First-principles data

compound & symmetry & case & theory & V/N [Å³ per atom] & measured \\
\hline
KNa2Cl3 & Immm & - & PET-OMAD-S (machine-learned potential) & 25.0 & - \\
Sr$_{2}$NBr & R$\bar{3}$m & - & PET-MAD-S 1.6 (machine-learned potential) & 24.6 & volume 24.37 Å³/atom (diffraction) \\
WMoCo6 & P-6m2 & -1% uniaxial strain along [11-20] & PBE & 11.5 & - \\
WV6N7 & R-3 & - & PBEsol & 8.7 & - \\